Calculated properties

cubic cadmium sulfide in #216, (001) biaxial strain, ε = -1.2% / revTPSS / computed minimum vertical band gap: 1.181 eV; vs expt.: unstrained CdS (cubic, F-43m): band gap = 2.5 eV (direct)
alpha-titanium in #194 / SCAN / computed energy band gap: 0.00 eV; vs expt.: band gap = 0 eV (a metal, no gap)
Cr3Si-type Ti3Pt / PET-OMAD-S (machine-learned potential) (remark: without LO-TO splitting) / ω_max(Γ): 312 cm-1
half-Heusler NbFeBi / PBEsol / computed minimum vertical band gap: 1.312 eV
Mg2ZnO3 in #139, (001) biaxial strain, ε = +0.75% / HSE06@PBE / computed minimum vertical band gap: 5.013 eV
Heusler LuPd2Sn / PET-OMAD-S (machine-learned potential) / polycrystalline shear modulus in the Voigt-Reuss-Hill approximation: 31.18 GPa / aggregate Young's modulus Y (VRH): 86.11 GPa / C11: 142.8 GPa / C12: 109.2 GPa / C44: 47.12 GPa / VRH Poisson's ratio: 0.381
TlBiS2 in R-3m / PBE0@PBE / computed energy band gap: 1.09 eV; vs expt.: band gap = 0.4 eV
CdHgS2 in P-4m2 / PET-OMAD-S (machine-learned potential) / polycrystalline shear modulus in the Voigt-Reuss-Hill approximation: 15.71 GPa / aggregate Young's modulus Y (VRH): 43.30 GPa / C11: 86.41 GPa / C12: 38.39 GPa / C13: 53.80 GPa / C33: 69.18 GPa